Computed values

Formula  Space group  System  Functional  Remark  Result  expt.
dolomite-type BaB2TiO6  -  vanadium replacing Ti, 1 in 4  PBE+U  doubtful  calculated widest gap near the Fermi level 1.860 eV  -
YNbO4  P2/c  neutral Y interstitial, 24-atom cell  PBE0  -  calculated widest gap near the Fermi level 3.257 eV; calculated gap between filled and empty levels 1.066 eV; net spin moment of the cell 1 μB; largest spin moment on one atom 0.330 μB  undoped YNbO4 (C2/c): band gap 4.1 eV (powder, absorption edge and luminescence excitation)
zinc-blende aluminum antimonide  -  As replacing Sb, 1 in 16  HSE06@PBE  -  calculated widest gap near the Fermi level 1.783 eV; calculated gap between filled and empty levels 1.783 eV  undoped AlSb (F-43m): band gap 1.63 eV (300 K, bulk)
WMo3S8  Cm  -  HSE06 hybrid DFT  -  calculated widest gap near the Fermi level 1.470 eV; calculated gap between filled and empty levels 1.470 eV  -
Pb2HfTiO6  P4mm  neutral O vacancy (next to 1 Hf), 30-atom cell  HSE06 hybrid DFT  -  calculated widest gap near the Fermi level 1.657 eV; calculated gap between filled and empty levels 1.545 eV  -
ScAlN2  P4/mmm  neutral N vacancy (next to 2 Al and 4 Sc), 32-atom cell  DFT (PBEsol)  -  calculated widest gap near the Fermi level 0.282 eV; calculated gap between filled and empty levels 0.000 eV  -
silica (SiO2)  C2  neutral O vacancy (site 2 of 5), 36-atom cell  r2SCAN meta-GGA  -  calculated widest gap near the Fermi level 5.356 eV; calculated gap between filled and empty levels 5.356 eV  undoped SiO2 (phase not stated): band gap 9.0 eV (indirect)
WMoTe4  -  Sb replacing Te (next to 2 Mo and 1 W) in a sheet, 1 in 24  DFT (PBEsol)  -  calculated widest gap near the Fermi level 1.089 eV; calculated gap between filled and empty levels 0.000 eV  -
Mo4SSeTe6  Pm  Sb substituting for Te (site 1 of 6), 16.7% Sb  DFT-LDA  -  calculated widest gap near the Fermi level 0.235 eV; calculated gap between filled and empty levels 0.000 eV  -
Na2LiRh3O6  C2/m  neutral Li interstitial, 36-atom cell  r2SCAN meta-GGA  -  calculated widest gap near the Fermi level 1.704 eV; calculated gap between filled and empty levels 0.000 eV  -
Mg2Pb3SnS6  P3m1  Te replacing S (site 2 of 6), 1 in 18  HSE06 hybrid DFT  -  calculated widest gap near the Fermi level 0.494 eV; calculated gap between filled and empty levels 0.494 eV  -
WMoSe2Te2  P-6m2  -  PW91  -  calculated widest gap near the Fermi level 0.429 eV; calculated gap between filled and empty levels 0.429 eV  -
HfSnO4  Cmmm  neutral O vacancy (next to 1 Hf and 2 Sn), 24-atom cell  PW91  -  calculated widest gap near the Fermi level 0.774 eV; calculated gap between filled and empty levels 0.774 eV  -
Na4SeSO8  F222  F substituting for O (4-fold site), 1 in 16  r²SCAN+D3(BJ)-ATM  -  calculated widest gap near the Fermi level 3.147 eV; calculated gap between filled and empty levels 1.220 eV  -
moissanite-6H (silicon carbide)  -  neutral O in an interstitial position, 48-atom cell  DFT-LDA  -  calculated widest gap near the Fermi level 1.490 eV; calculated gap between filled and empty levels 1.490 eV  undoped SiC (6-layer polytype, P63mc): band gap 3.02 eV (an indirect gap, less the exciton's binding energy, at 4.2 K, by photoluminescence)
TlGaSSe  -  neutral Se vacancy in a sheet, 36-atom cell  HSE06@PBE  -  calculated widest gap near the Fermi level 1.630 eV; calculated gap between filled and empty levels 1.630 eV  -
rock-salt rubidium hydride  -  Na replacing Rb, 1 in 27  DFT-LDA  -  calculated widest gap near the Fermi level 2.530 eV; calculated gap between filled and empty levels 2.530 eV  undoped RbH (Fm-3m): optical gap 4.91 eV (at an unstated temperature, by optical transmission)
ScGaN2  R-3m  Zn replacing Ga, under +1% of biaxial strain in the (0001) plane ({111} on the underlying cubic axes), 1 in 7  DFT (PBE)  -  calculated widest gap near the Fermi level 1.581 eV; calculated gap between filled and empty levels 0.000 eV  -
K3Au3Sb2  R-3m  -  B3LYP  -  calculated widest gap near the Fermi level 2.106 eV; calculated gap between filled and empty levels 2.106 eV  -
Pb5S4Se  C2/m  neutral Pb vacancy (next to 5 S and 1 Se), 30-atom cell  HSE06 hybrid DFT  -  calculated widest gap near the Fermi level 1.194 eV; calculated gap between filled and empty levels 0.000 eV  -
GeSi2O6  C2  N substituting for O (site 3 of 3), 4.17% N  HSE06@PBE  doubtful  calculated widest gap near the Fermi level 3.066 eV  -
InGa2P3  Cm  Zn replacing Ga (site 1 of 4), 12.5% Zn  DFT (PBEsol)  -  calculated widest gap near the Fermi level 1.057 eV; calculated gap between filled and empty levels 0.000 eV  -
molybdenum disulfide (MoS2)  -  two-dimensional structure  DFT (PBE)  -  calculated widest gap near the Fermi level 1.674 eV; calculated gap between filled and empty levels 1.674 eV  -
cubic strontium titanate  Pm-3m  -  WC  -  calculated widest gap near the Fermi level 1.743 eV; calculated gap between filled and empty levels 1.743 eV  band gap 3.25 eV (perovskite, ellipsometry)
chalcopyrite magnesium silicon phosphide  I-42d  neutral Si vacancy, 32-atom cell  HSE06@PBE  -  calculated widest gap near the Fermi level 1.608 eV; calculated gap between filled and empty levels 1.608 eV  undoped MgSiP2 (chalcopyrite, I-42d): band gap 2.03 eV (298 K, pseudodirect, E perpendicular to c, photoconductivity)
MgZnCl4  C2/m  Bi substituting for Mg, under +1.6% of biaxial strain in the (100) plane ({0001} on the underlying hexagonal axes), 1 in 6  optB88-vdW  -  calculated widest gap near the Fermi level 3.148 eV; calculated gap between filled and empty levels 0.613 eV  -
GaBP2  R3m  neutral P-on-Ga antisite, 28-atom cell  rSCAN  -  calculated widest gap near the Fermi level 0.599 eV; calculated gap between filled and empty levels 0.381 eV  -
tetragonal scheelite BiVO4  I41/a  -  HSE06 hybrid DFT  -  calculated widest gap near the Fermi level 3.291 eV; calculated gap between filled and empty levels 3.291 eV  -
AgAlS2  P3m1  -  PBE+rVV10L  -  calculated widest gap near the Fermi level 1.856 eV; calculated gap between filled and empty levels 1.856 eV  AgAlS2 (I-42d): band gap 3.13 eV (single crystal, room-temperature gap)
Ba2SbI  P3m1  neutral I vacancy, 36-atom cell  HSE06 hybrid DFT  -  calculated widest gap near the Fermi level 1.200 eV; calculated gap between filled and empty levels 0.520 eV; net spin moment of the cell 1 μB; largest spin moment on one atom 0.020 μB  -
Sn4SSe7  Pm  neutral S-on-Se antisite (site 2 of 7), 24-atom cell  optB88-vdW  -  calculated widest gap near the Fermi level 0.666 eV; calculated gap between filled and empty levels 0.666 eV  -
GeSi9  R3m  -  GFN1-xTB (tight binding)  -  calculated widest gap near the Fermi level 0.508 eV; calculated gap between filled and empty levels 0.508 eV  -